Calculated properties

formula & symmetry & system & measured & method & volume per atom [Å^3/atom] \\
\hline
Y$_3$Rh & Pnma, no. 62 & - & - & r2SCAN & 27.3 \\
La$_2$MgHfO$_6$ & R-3, no. 148 & - & - & HSE06 & 13.1 \\
Mg$_2$SeS & R-3m, no. 166 & - & - & HSE06 & 18.9 \\
K$_2$GeSe$_4$ & P2$_1$/c, no. 14 & - & - & r²SCAN+rVV10 & 29.7 \\
pseudowollastonite-type strontium germanate & C2/c, no. 15 & - & volume = 15.91 Å³/atom (293 K, diffraction) & r2SCAN & 16.0 \\
NbNiAs & Pnma, no. 62 & - & - & r2SCAN & 14.1 \\
double perovskite Sr$_2$NiTeO$_6$ & C2/m, no. 12 & - & volume = 12.34 Å³/atom (diffraction) & HSE06 & 12.4 \\
Ge2Sb2Se5 & P-3m1 & - & - & r²SCAN+rVV10 & 24.9 \\
ZnTiTa$_2$O$_8$ & P2, no. 3 & - & - & r2SCAN & 11.0 \\
TiTaTe$_4$ & P-3m1, no. 164 & - & - & r²SCAN+rVV10 & 27.3 \\
CaYMg$_6$ & Amm2, no. 38 & - & - & r2SCAN & 25.9 \\
Ti$_2$Cr$_2$C$_3$ & R-3m, no. 166 & NSP calculation & - & r2SCAN & 10.0 \\
fcc hafnium & - & - & Hf (P63/mmc): volume = 22.38 Å³/atom (diffraction) & r2SCAN & 22.4 \\
NaSr$_3$NbO$_6$ & R-3c, no. 167 & - & - & r²SCAN+rVV10 & 14.4 \\
Ba24Sr11VO36 & P1 & - & - & r2SCAN & 19.8 \\
Be$_{35}$PdO$_{36}$ & Cm, no. 8 & - & - & r2SCAN & 7.0 \\